Computed values

At the PET-OMat-S (machine-learned potential) level, V2Rh (space group Fd-3m) (keeping the Fe2Rh lattice) shows a softest optical mode frequency at q = 0 (negative if unstable) of 160.7 cm⁻¹. According to hybrid DFT (HSE06), Pb4Ge2S3Se3 (space group C2/m) has a Ge-site bond length averaged over the 6 nearest neighbours of 2.867 Å. At the BEEF-vdW level, SrAgZnGa (space group R3m) shows a formation enthalpy of -0.26 eV per atom. Experimentally, unstrained SrO (Fm-3m) has a volume of 17.18 Å³/atom (diffraction). According to DFT-PBEsol, NaCl-type SrO ((110) biaxial strain, ε = +2.4%) has a volume per atom of 17.5 Å3/atom. At the vdW-DF-cx level, Cs3H2F (space group P-3m1) shows a bulk modulus K of 14 GPa. According to DFT (r2SCAN), MnTiF6 (space group R-3) (on the lattice of MnNiF6) has a mean NN distance of 1.887 Å and a Ti-site bond length averaged over the 6 nearest neighbours of 1.863 Å. According to r2SCAN+D3(BJ)-ATM, CaSnO3 (space group Cmcm) (+2% uniaxial strain along [100]) has an energy difference ΔE with respect to the unstrained lattice of 5.100 meV per atom and a uniaxial tensile stress (negative in compression) of 6.686 GPa. According to HSEsol, infinite-layer SrCuO2 (space group P4/mmm) ([100] axis strained by +2.25%, remaining dimensions unchanged) has a density of electronic states g(E) within roughly 0.2 eV on either side of the Fermi level of 0.140 states/eV per atom, an energy difference ΔE with respect to the unstrained lattice of 5.184 meV per atom and a uniaxial tensile stress (negative in compression) of 5.591 GPa. At the DFT-PBEsol level, Na3Ag3Sb2 (space group R-3m) shows an isotropic shear modulus μ (Hill approximation) of 14.01 GPa, a Hill Young's modulus E_H of 36.34 GPa, an elastic stiffness coefficient c11 of 59.86 GPa, an elastic stiffness coefficient c12 of 19.27 GPa, an elastic stiffness coefficient c13 of 15.77 GPa and an elastic stiffness coefficient c33 of 49.14 GPa. At the DFT-PBEsol level, WN2 (space group P-6m2) ((10-10) biaxial strain, ε = +2.4%) (remark: doubtful) shows an average high-frequency dielectric constant of 14.42 and a zero-frequency electronic refractive index (directional average) of 3.797. At the DFT (r2SCAN) level, HgTlInSnI4 (space group Cm) shows an average high-frequency dielectric constant of 7.114 and a zero-frequency electronic refractive index (directional average) of 2.667. According to MACE-MPA-0 (machine-learned potential), Ba2CuO3 (space group Immm) ((001) biaxial strain, ε = -1.5%) (remark: without LO-TO splitting) has a highest Γ-point phonon frequency of 423 cm⁻¹. According to rVV10, ZrSe3 (space group P2_1/m) (+1% uniaxial strain parallel to [010]) has an energy difference ΔE with respect to the unstrained lattice of 0.823 meV per atom and a uniaxial tensile stress (negative in compression) of 1.063 GPa. At the DFT-PBEsol level, CaRh2Ge2 (space group I4/mmm) shows a ρλ along the c-axis of 13.66 10⁻¹⁶ Ω m². In the lab, Be3N2 (Ia-3) shows a band gap of 3.8 eV (film, ellipsometry). According to DD-RSH-CAM, Be3N2 (space group P63/mmc) has a calculated energy band gap of 5.43 eV. At the hybrid DFT (HSE06) level, CsHS3 (space group P21) (remark: without LO-TO splitting) shows a highest Γ-point phonon frequency of 2197 cm⁻¹. At the DFT-PBEsol level, RbK2Cu3AsP (space group R3m) shows a hole effective mass (harmonic mean over directions) of 0.768 mₑ, an isotropic shear modulus μ (Hill approximation) of 14.78 GPa, a Hill Young's modulus E_H of 37.81 GPa, a highest zone-center phonon frequency of the computed cell of 362.6 cm⁻¹, a mixing energy relative to RbK2Cu3As2 and RbK2Cu3P2 in the R-3m structure of 0.376 meV per atom and a ν_H of 0.279. According to PET-MAD-S 1.6+D3(BJ) (machine-learned potential), MgBi2Te4 (space group R-3m) (remark: without LO-TO splitting) has a highest Γ-point phonon frequency of 215 cm⁻¹. According to DFT (r2SCAN), La2Ni3Ge (space group P-6m2) has a volume per atom of 20.1 Å3/atom. According to DFT-PBEsol, LaPtCu4 (space group P-6m2) has a formation enthalpy of -0.34 eV per atom. At the SevenNet-l3i5 (machine-learned potential) level, TiOs2Sn (space group Fm-3m) shows a formation enthalpy of -0.26 eV per atom. At the LAK level, TiMo3 (space group Immm) shows a density of electronic states g(E) within roughly 0.2 eV on either side of the Fermi level of 0.630 states/eV per atom and a mean Fermi speed of 4.663 10⁵ m/s. According to PET-OMat-S+D3(BJ) (machine-learned potential), BeHg4Se5 (space group I-4) has an isotropic shear modulus μ (Hill approximation) of 17.49 GPa, a Hill Young's modulus E_H of 47.23 GPa, an elastic stiffness coefficient c11 of 70.10 GPa, an elastic stiffness coefficient c12 of 39.86 GPa, an elastic stiffness coefficient c13 of 46.34 GPa and an elastic stiffness coefficient c33 of 68.05 GPa. According to DFT (r2SCAN), HfTiNi2W2 (space group Imm2) has a volume per atom of 15.3 Å3/atom. At the DFT (r2SCAN) level, SrSn2 (space group I41/amd) shows a density of electronic states g(E) within roughly 0.2 eV on either side of the Fermi level of 0.413 states/eV per atom, an isotropically averaged Drude plasma energy of 3.924 eV, an in-plane Drude plasma frequency of 3.685 eV, a c-axis Drude plasma frequency of 4.362 eV, a direction-averaged ρλ of 23.37 10⁻¹⁶ Ω m² and an ab-plane ρ × λ of 25.31 10⁻¹⁶ Ω m². According to SCAN, ScCu5 (space group F-43m) has a formation enthalpy of -0.19 eV per atom. According to DFT-PBEsol, LaY2Rh3C6 (space group C2) (remark: doubtful: it relaxed to a cell whose proportions differ from the given one's by over 8%) has a bulk modulus K of 160 GPa. According to DFT (r2SCAN), SiN2 (space group Pa-3) (+1.5% uniaxial strain along [110]) has an energy difference ΔE with respect to the unstrained lattice of 4.156 meV per atom and a uniaxial tensile stress (negative in compression) of 12.00 GPa. According to DFT (r2SCAN), ordered Sn0.25Si0.75 (space group R3m) has a volume per atom of 23.5 Å3/atom. At the DFT-PBEsol level, MgCd4Se2Te3 (space group I-4m2) shows a volume per atom of 31.2 Å3/atom. According to DFT (r2SCAN), La2Ir2Ag (space group Immm) (keeping the La2Ir2Cu lattice) has a calculated energy band gap of 0.00 eV. According to AM05, ZnGaAlSeS2Te (space group P1) has a volume per atom of 24.3 Å3/atom.